Computed values

Within LDA, HfSeH2 [Pmn21] (remark: doubtful: it includes the strain energy of another functional's geometry) is found to have a formation energy per atom of -0.91 eV per atom.
Within LDA, NbVB$_{2}$ [Pmc2$_{1}$, No. 26] is found to have a formation energy per atom of -0.81 eV per atom.
Within HSE06, cinnabar-type CdTe [P3121] (-0.5% uniaxial strain along [1-100]) (remark: without LO-TO splitting) is found to have a highest-frequency Γ mode without LO–TO splitting of 161 1/cm. In experiments on unstrained CdTe (F-43m), the highest zone-centre phonon is 141 cm⁻¹ (Raman scattering).
Within PBEsol, GaAl3N4 [P-43m] (at 5 GPa) is found to have a V/N of 10.5 A^3/atom.